cubic Laves phase NaAu2: calculated and measured properties

### Lattice constant a
| source | value | notes |
|---|---|---|
| r²SCAN | 7.851 Å | calculated |
| GGA-PBE | 7.936 Å | calculated |
| GGA-PBEsol | 7.797 Å | calculated |
| lab | 7.818 Å | 298 K |

### Volume
| source | value | notes |
|---|---|---|
| revPBE+D3(BJ) | 19.59 Å³/atom | calculated |
| PET-OMAD-S (machine-learned potential) | 19.74 Å³/atom | calculated |
| LDA | 19.37 Å³/atom | calculated |
| r²SCAN | 20.13 Å³/atom | calculated |
| SevenNet-l3i5 (machine-learned potential) | 21.03 Å³/atom | calculated |
| MACE-MPA-0 (machine-learned potential) | 21.14 Å³/atom | calculated |
| r2SCAN-L | 20.69 Å³/atom | calculated |
| GGA-PBEsol | 19.78 Å³/atom | calculated |
| GGA-PBE | 20.85 Å³/atom | calculated |
| vdW-DF-cx | 20.37 Å³/atom | calculated |
| SevenNet-0 (machine-learned potential) | 21 Å³/atom | calculated |
| PET-MAD-S 1.6 (machine-learned potential) | 20.29 Å³/atom | calculated |
| revPBE | 21.67 Å³/atom | calculated |
| lab | 20.16 Å³/atom | diffraction |